First-principles data

Formula  Symmetry  System  lab value  Method  Remark  Result
MnFeCo2  P2/m  +1.2% biaxial strain in the (010) plane  -  MEAM (force field)  -  E_strained − E_unstrained 3.273 meV/atom; average in-plane stress (tensile positive) 3.746 GPa
monoclinic SnSi2O6  No. 5  -1.6% equibiaxial strain in (001)  -  PBE  -  effective mass of electrons 0.58 mₑ
tetragonal BST50 (BaSrTi2O6)  No. 123  +0.8% strain applied along the [001] axis  -  PBE  -  E_strained − E_unstrained 0.563 meV/atom; uniaxial stress (+ tensile, − compressive) 1.852 GPa
tetragonal CoIr2Si6  No. 139  -  -  PBE  -  density of electronic states g(E) within roughly 0.2 eV on either side of the Fermi level 0.357 states/eV per atom; Hill shear modulus 37.48 GPa; Hill-averaged Young's modulus 104.9 GPa; elastic modulus C11 218.7 GPa; elastic modulus C12 126.8 GPa; elastic modulus C13 164.8 GPa
MgAl2O4  R3m  -  MgAl2O4 (spinel, Fd-3m): density 3.6 g/cm³ (298 K)  PBE  -  a 5.748 Å; length of lattice vector c 14.20 Å; volumetric mass density 3.490 g/cm³; average distance from each atom to its closest neighbor 1.880 Å; minimum distance from O to its nearest neighbors 1.834 Å; maximum first-shell O–neighbour separation r_max 2.064 Å
PdNiGeSi  Pm  +2.4% uniaxial strain along [100]  -  r2SCAN  -  atomic volume 14.0 Å³ per atom
orthorhombic CuScSn2O6  No. 25  -  -  r2SCAN  doubtful: it includes the strain energy of another functional's geometry  heat of formation -1.94 eV/atom
monoclinic Cd4SiS6  No. 9  -  volume 22.78 Å³/atom (diffraction)  PBEsol  -  atomic volume 22.7 Å³ per atom
trigonal Cd6SeSTe4  No. 143  -1.2% strain applied along the [1-100] axis  -  LDA  doubtful: the gap is so narrow that the bands may be inverted  effective mass of electrons 0.05 mₑ
orthorhombic Cs4Cl3Br  No. 47  -  -  RPBE  -  calculated Eg^dir 5.035 eV
trigonal Mo2S3Te  No. 156  -  -  PBE+rVV10L  -  calculated band gap 0.31 eV
cubic In3GaP4  No. 217  -  -  PET-MAD-S 1.6 (machine-learned potential)  -  atomic volume 19.7 Å³ per atom